First-principles data

At the PBEsol level, Au2MgSiO4 (C2/m) shows a K_0 of 172 GPa.
At the PBEsol level, CsNaAg2Te2 (P-3m1) shows a K_0 of 29 GPa.
At the r²SCAN level, Ga2BAlN3As (Pm) (remark: doubtful: the cell and its end members may not have kept one structure) shows an enthalpy of mixing ΔH_mix from the Pm end members Ga3AlN3As and B3AlN3As of -100.7 meV atom⁻¹.
According to r²SCAN, CsLaLuF7 (Amm2) (remark: doubtful) has a harmonic average of the effective mass of holes over crystal directions of 7.847 m_e.
At the HISS level, Zr4RuCu (Cmmm) (-0.5% (100) biaxial strain) shows a volume of 19.1 Å^3/atom.
At the HSE06 level, K2CuAuO4 (Amm2) shows a theoretical electronic band gap of 2.35 eV.
At the PET-OMat-S (machine-learned potential) level, Cs2VI3F (Immm) (+1% [010] uniaxial strain) shows a lowest q = 0 optical phonon frequency ν_opt (minus sign if imaginary) of 27.55 cm^-1.
At the r²SCAN level, Zr3Te (P4/mmm) (remark: doubtful) shows a mean Fermi speed of 3.244 10⁵ m/s.
According to PET-OMAD-S (machine-learned potential), MgScPtAg (F-43m) has a volume of 17.2 Å^3/atom.
According to HSEsol, RbLiHgF6 (P312) (lattice fixed to that of KLiHgF6) has a lowest q = 0 optical phonon frequency ν_opt (minus sign if imaginary) of -783.1 cm^-1.
According to LAK, La3RuZn2 (P4/mmm) has a N(E) within ~0.2 eV of E_F of 0.935 states/eV per atom.
At the r²SCAN level, FrAuSe (Cmcm) shows a volume of 42.0 Å^3/atom.
At the PBEsol level, ordered Sc0.5In0.25Al0.25N (R-3m) (+1.5% (0001) biaxial strain) shows a ΔE vs. the undeformed cell of 6.992 meV atom⁻¹ and an average in-plane stress (tensile positive) of 6.953 GPa.
At the LDA level, Cd2PbZnSTe3 (Amm2) shows a volume of 28.1 Å^3/atom.
According to LDA, GeSb2Te4 (R3m) (+3% uniaxial strain along [11-20]) has a theoretical electronic band gap of 0.20 eV.
According to HSE06, ZnSnSSe (R-3m) has a formation enthalpy of -0.43 eV per atom.
At the SevenNet-0 (machine-learned potential) level, CaPtCuGe2 (I-4m2) (remark: without LO-TO splitting) shows an ω_max(Γ) of 202 cm^-1.
According to r²SCAN, YGe2NbO8 (I-4) has a theoretical electronic band gap of 3.27 eV.
According to r²SCAN, LaPt2Cu2 (P4/mmm) has a N(E) within ~0.2 eV of E_F of 0.376 states/eV per atom, a Drude plasma energy ħω_p averaged over directions of 4.359 eV, an unscreened plasma energy in the basal plane of 4.654 eV, a Drude plasma frequency for light polarized along c of 3.700 eV, a bulk resistivity × MFP, directional mean of 17.01 10⁻¹⁶ Ω m² and an in-plane ρ_0 × λ (⊥ c) of 14.99 10⁻¹⁶ Ω m².
According to r2SCAN0, ordered Cd0.8Hg0.2Te (I-4) has a theoretical electronic band gap of 1.99 eV. Experiment gives Cd0.8Hg0.2Te (alloy, F-43m) a band gap of 1.05 eV (300 K, optical transmission).
At the r²SCAN level, MgCu2SnSe4 (I-4) (shear strain of +1.5% between the [110] and [001] directions) shows a lowest q = 0 optical phonon frequency ν_opt (minus sign if imaginary) of 59.05 cm^-1.
According to PET-MAD-S 1.6+D3(BJ) (machine-learned potential), Sr5MgO6 (C2/m) (+1% biaxial strain in the (100) plane) has a volume of 15.9 Å^3/atom.
At the PBEsol level, ordered Cd0.25Mg0.75Te (R3m) shows a static dielectric constant of 8.7.
At the LDA level, FeCuN (P4/nmm) (at 8 GPa) shows a net magnetization of 0.73 μB per atom.